Computed values

With r2SCAN, we obtain for In3Ga5Sb5As3 in Pmm2 (+1% biaxial strain in the (100) plane) a lattice parameter along the a axis of 4.298 Å, a lattice constant b of 4.379 Å, a unit-cell parameter c of 24.80 Å, a volumetric mass density of 5.431 g cm⁻³, a mean NN distance of 2.633 Å and a shortest Ga nearest-neighbour distance of 2.540 Å.
With PBEsol, we obtain for tetragonal Hf$_2$MoCo$_6$Al$_3$ in P4/mmm, No. 123 (+2.4% biaxial strain in the (001) plane) a lattice parameter along the a axis of 3.056 Å, a unit-cell parameter c of 17.08 Å, a volumetric mass density of 9.239 g cm⁻³, a mean NN distance of 2.573 Å, a shortest Mo nearest-neighbour distance of 2.573 Å and a longest center-to-vertex distance in the Mo coordination polyhedron of 3.056 Å.
With r2SCAN, we obtain for CrMn3Ni2 in Amm2 (at 4 GPa) a lattice parameter along the a axis of 4.008 Å, a lattice constant b of 2.405 Å, a unit-cell parameter c of 12.92 Å, a volumetric mass density of 8.909 g cm⁻³, a mean NN distance of 2.403 Å and a shortest Mn nearest-neighbour distance of 2.399 Å.
With HSE06+D3, we obtain for monoclinic W$_2$TiS$_5$Te in Cm, No. 8 (-0.5% biaxial strain in the (001) plane) a lattice parameter along the a axis of 15.98 Å, a lattice constant b of 3.231 Å, a unit-cell parameter c of 7.487 Å, a volumetric mass density of 6.586 g cm⁻³, a mean NN distance of 2.413 Å and a shortest Te nearest-neighbour distance of 2.710 Å.
With PBEsol, we obtain for orthorhombic La$_4$RuAu$_3$ in Pmm2, No. 25 a lattice parameter along the a axis of 3.997 Å, a lattice constant b of 4.712 Å, a unit-cell parameter c of 10.85 Å, a volumetric mass density of 10.13 g cm⁻³ and a mean NN distance of 2.897 Å.
Calculations on Sc2TiNbGe2 in P-4m2 (-3% biaxial strain in the (001) plane) with r2SCAN yield a lattice parameter along the a axis of 3.795 Å, a unit-cell parameter c of 7.486 Å, a volumetric mass density of 5.790 g cm⁻³, a mean NN distance of 2.730 Å, a shortest Sc nearest-neighbour distance of 2.758 Å and a longest center-to-vertex distance in the Sc coordination polyhedron of 2.876 Å.
Calculations on Ac2O3 in P-3m1 with HSE06 yield a lattice parameter along the a axis of 4.077 Å, a unit-cell parameter c of 6.319 Å, a volumetric mass density of 9.166 g cm⁻³, a mean NN distance of 2.527 Å, a shortest O nearest-neighbour distance of 2.454 Å and a longest center-to-vertex distance in the O coordination polyhedron of 2.822 Å. As measured, it has a = 4.07, c = 6.29 Å (hexagonal La2O3 type, X-ray diffraction) and a density of 9.19 g/cm³ (hexagonal La2O3 type, X-ray diffraction).
With PBEsol, we obtain for Heusler NbCo$_2$Al in Fm$\bar{3}$m, No. 225 (at 4 GPa) a lattice parameter along the a axis of 5.854 Å, a volumetric mass density of 7.870 g cm⁻³, a mean NN distance of 2.535 Å, a shortest Co nearest-neighbour distance of 2.535 Å, a longest center-to-vertex distance in the Co coordination polyhedron of 2.535 Å and a volumetric strain of -1.815 %. Measurements on NbCo2Al (Fm-3m) at ambient pressure find a = 5.935 Å.
With r2SCAN, we obtain for orthorhombic Sn$_3$Ge$_2$ in Imm2, No. 44 (-1% uniaxial strain along [001]) a lattice parameter along the a axis of 4.406 Å, a lattice constant b of 22.11 Å, a unit-cell parameter c of 6.126 Å, a volumetric mass density of 5.580 g cm⁻³, a mean NN distance of 2.622 Å and a shortest Sn nearest-neighbour distance of 2.652 Å.
With HSE06, we obtain for monoclinic Pb$_3$Sn$_2$CdTe$_6$ in C2/m, No. 12 (at 1.5 GPa) a lattice parameter along the a axis of 19.50 Å, a lattice constant b of 4.471 Å, a unit-cell parameter c of 8.944 Å, a volumetric mass density of 7.618 g cm⁻³, a mean NN distance of 3.112 Å and a shortest Cd nearest-neighbour distance of 3.042 Å.
With PBEsol, we obtain for orthorhombic In$_4$AsSb$_3$ in I222, No. 23 a lattice parameter along the a axis of 3.148 Å, a lattice constant b of 8.089 Å, a unit-cell parameter c of 16.11 Å, a volumetric mass density of 7.282 g cm⁻³ and a mean NN distance of 2.890 Å.
With HSE06, we obtain for tetragonal Nb$_4$Fe$_2$NiPtSn$_4$ in I$\bar{4}$, No. 82 a lattice parameter along the a axis of 6.004 Å, a unit-cell parameter c of 11.97 Å, a volumetric mass density of 9.332 g cm⁻³ and a mean NN distance of 2.545 Å.
Calculations on rhombohedral AuTaF$_6$ in R$\bar{3}$, No. 148 with r2SCAN yield a lattice parameter along the a axis of 5.051 Å, a unit-cell parameter c of 17.41 Å, a volumetric mass density of 6.371 g cm⁻³ and a mean NN distance of 1.987 Å.
With r2SCAN+D3(BJ), we obtain for C26H10N4 in P-1 (remark: doubtful: two programs disagree under rVV10) a lattice parameter along the a axis of 3.845 Å and a lattice constant b of 9.546 Å.
With r2SCAN, we obtain for tetragonal CaRuC in P4/nmm, No. 129 (at 4.5 GPa) a lattice parameter along the a axis of 3.698 Å, a unit-cell parameter c of 7.722 Å, a volumetric mass density of 4.816 g cm⁻³, a mean NN distance of 2.372 Å, a shortest Ca nearest-neighbour distance of 2.987 Å and a longest center-to-vertex distance in the Ca coordination polyhedron of 3.277 Å.
With r2SCAN, we obtain for rhombohedral MgZn$_4$Se$_2$Te$_3$ in R3m, No. 160 (-2% uniaxial strain along [11-20]) a lattice parameter along the a axis of 4.239 Å, a unit-cell parameter c of 52.48 Å, a volumetric mass density of 5.114 g cm⁻³, a mean NN distance of 2.551 Å, a shortest Se nearest-neighbour distance of 2.450 Å and a longest center-to-vertex distance in the Se coordination polyhedron of 2.555 Å.
With PBEsol, we obtain for tetragonal Fe$_6$CoPt$_2$Ni$_3$ in P4mm, No. 99 a lattice parameter along the a axis of 2.609 Å, a unit-cell parameter c of 20.76 Å, a volumetric mass density of 11.28 g cm⁻³ and a mean NN distance of 2.498 Å.
With HSE06, we obtain for monoclinic Ti$_2$P$_2$O$_9$ in P2$_1$/c, No. 14 (+0.8% uniaxial strain along [010]) a lattice parameter along the a axis of 5.167 Å, a lattice constant b of 11.23 Å, a unit-cell parameter c of 14.47 Å, a volumetric mass density of 2.471 g cm⁻³, a mean NN distance of 1.583 Å and a shortest Ti nearest-neighbour distance of 1.703 Å.
Calculations on monoclinic GeH$_3$BCl$_5$NSi in P2$_1$/m, No. 11 (at 1 GPa) with r2SCAN+D3(BJ) yield a lattice parameter along the a axis of 7.288 Å, a lattice constant b of 6.658 Å, a unit-cell parameter c of 9.013 Å, a volumetric mass density of 2.324 g cm⁻³ and a mean NN distance of 1.682 Å.
Calculations on monoclinic PdTi$_2$Te$_4$ in C2/m, No. 12 with PBEsol yield a lattice parameter along the a axis of 14.12 Å, a lattice constant b of 3.774 Å, a unit-cell parameter c of 6.777 Å, a volumetric mass density of 7.348 g cm⁻³, a mean NN distance of 2.725 Å and a conventional unit-cell parameter β of 116.9 deg.
With PBEsol, we obtain for orthorhombic Co$_3$Cu$_3$Sn$_2$ in Pmmm, No. 47 (-1% uniaxial strain along [010]) a lattice parameter along the a axis of 3.772 Å, a lattice constant b of 3.743 Å, a unit-cell parameter c of 7.271 Å, a volumetric mass density of 9.784 g cm⁻³, a mean NN distance of 2.606 Å and a shortest Sn nearest-neighbour distance of 2.605 Å.
Calculations on orthorhombic LaFeO$_3$ in Pnma, No. 62 with PBEsol yield a lattice parameter along the a axis of 5.387 Å, a lattice constant b of 7.624 Å, a unit-cell parameter c of 5.447 Å, a volumetric mass density of 7.207 g cm⁻³ and a mean NN distance of 2.031 Å. In experiments on it, a = 5.565, b = 7.853, c = 5.555 Å (275 K, diffraction, on the paper's own axes) and the density is 6.705 g/cm³ (orthorhombic perovskite, Pbnm, powder, XRD Rietveld refinement).
Calculations on ZnCdSe4 in P21/c with HSE06 yield a lattice parameter along the a axis of 6.480 Å, a lattice constant b of 6.503 Å, a unit-cell parameter c of 6.500 Å, a volumetric mass density of 5.986 g cm⁻³, a mean NN distance of 2.476 Å and a conventional unit-cell parameter β of 90.56 deg.
With r2SCAN, we obtain for tetragonal Y$_4$AuZn in P4/mmm, No. 123 (+2.4% biaxial strain in the (001) plane) a lattice parameter along the a axis of 3.656 Å, a unit-cell parameter c of 12.32 Å, a volumetric mass density of 6.228 g cm⁻³, a mean NN distance of 3.095 Å, a shortest Zn nearest-neighbour distance of 3.089 Å and a longest center-to-vertex distance in the Zn coordination polyhedron of 3.089 Å.